Simulation summary

Compound, Symmetry, Theory, Remark, Result, experimental value
HgPd2RbTl, No. 119, r2SCAN, -, enthalpy of formation -0.13 eV atom⁻¹, -
MgO4V2, No. 88, r²SCAN+U, -, current spin polarization along the optimal direction 0.0 %; maximum altermagnetic spin splitting 0.00 eV; average altermagnetic spin splitting 0.000 eV; energy of the lowest non-altermagnetic order relative to the lowest altermagnetic order -2.8 meV per magnetic atom, -
C7CsP, No. 12, "a learned potential, on a structure that the potential relaxed and DFT didn't", -, "equilibrium volume V0 from ML force field relaxation only (no DFT relaxation) 14.78 Å3/atom; MLIP formation energy (MLIP-relaxed structure, no DFT relaxation) -0.026 eV atom⁻¹; ML-potential decomposition energy (negative if stable, structure relaxed by the potential and not by DFT) 100 meV atom⁻¹", -
Mn2SeS, P-6m2, r²SCAN+rVV10, -, total magnetic moment per atom 0.00 μB per atom, -
VO, P-6m2, r²SCAN+U, -, enthalpy of formation -2.06 eV atom⁻¹, "VO (NaCl type, Fm-3m): formation enthalpy -420 kJ/mol, or -2.18 eV/atom"
HP-Bi2O3, -, r²SCAN+D4, -, volume per atom 15.7 Å3/atom, Bi2O3 (P-421c): volume 16.88 Å³/atom (diffraction)
CrO(OH), Pnma, r²SCAN+U, -, maximum local magnetic moment 2.45 μB; saturation magnetisation μ_0M_s 1.07 T; energy advantage of parallel spin alignment over the best alternative arrangement 2 meV per magnetic atom, -
NaLi(O2)2, C2, r2SCAN, the magnetic order is undecided, maximum local magnetic moment 0.33 μB; saturation magnetisation μ_0M_s 0.34 T; energy advantage of parallel spin alignment over the best alternative arrangement 0.0 meV per magnetic atom, -
LaPtSb, F-43m, HSE06, -, total magnetic moment per atom 0.00 μB per atom, -
Ba2CoTaSe6, P-3m1, r²SCAN+rVV10, -, enthalpy of formation -1.36 eV atom⁻¹, -
tetragonal GeMn3N, -, PBE, -, maximum local magnetic moment 2.20 μB; saturation magnetisation μ_0M_s 0.33 T; magnitude of the spin polarization at the Fermi level 37 %, "saturation moment per atom 0.158 μB (T4 tetragonal, approximate, extrapolated to 0 K and infinite field)"
KNi4Se3, P4/mmm, r²SCAN+rVV10, -, total magnetic moment per atom 0.04 μB per atom, -
Rb(HF)F·H2O, P21, r2SCAN, -, ε∞ (r2SCAN) 2.00, -
Br3Cl3W2, No. 189, r²SCAN+U+rVV10, -, total magnetic moment per atom 0.00 μB per atom, -
Cu4NaS4, No. 10, r2SCAN, -, volume per atom 18.6 Å3/atom, -
BrCl7P2, No. 8, r²SCAN+D4, -, enthalpy of formation -0.73 eV atom⁻¹, -